Task: estimate the r²SCAN result for HfO8TiV2 in Cmm2, orthorhombic (-1% equibiaxial strain in (010)).
Answer: longest V–neighbour distance in the first coordination sphere 2.004 Å and out-of-plane strain ε_⊥ for the (010) orientation 0.505 %

Task: estimate the GGA-PBE result for AgAl2Ti in P-6m2, hexagonal (using the AgCuAl2 cell parameters).
Answer: ρλ figure of merit for basal-plane transport 11.77 10⁻¹⁶ Ω m² and ρλ product along [001] 24.64 10⁻¹⁶ Ω m²

Q: What does PBE+D3(BJ) give for GeSSe in P3m1?
A: The crystallographic density D_x is 4.898 g cm⁻³, the mean NN distance is 2.480 Å, the unit-cell parameter a is 3.508 Å, the lattice constant c is 5.844 Å and the mean Ge-site bond distance (CN = 6) is 2.493 Å.
In the lab, GeSSe (β) shows a density of 3.6 g/cm³ (phase obtained by shock compression).

Q: What does PBE+U give for CoF7HfK in Cmcm, orthorhombic?
A: The magnetic moment is 0.30 μB per atom.

Task: estimate the GGA-PBEsol result for LaTaO4 (lanthanum orthotantalate) in P2/c, monoclinic (+1% axial strain in the [001] direction) (remark: without LO-TO splitting).
Answer: ω_max(Γ) 778 cm-1
Measurements on unstrained LaTaO4 (P21/c) find a highest zone-centre phonon of 832 cm⁻¹ (polycrystal, 97.5% dense, infrared reflectivity fit).

Task: estimate the SevenNet-0 (machine-learned potential) result for YSc2Ga2N5 in Immm.
Answer: formation enthalpy -1.12 eV atom⁻¹

Task: estimate the GGA-PBE result for MoN2Zr in P-6m2, hexagonal.
Answer: cell volume per atom 11.0 A^3/atom

Q: What does PBE0@PBE give for ordered Mg0.25Zn0.75O in P3m1, trigonal (+2.4% biaxial (11-20) strain at constant perpendicular cell length)?
A: The calculated energy gap is 3.55 eV.
In the lab, Mg0.25Zn0.75O (alloy, P63mc) shows a band gap of 3.83 eV (film, optical absorption).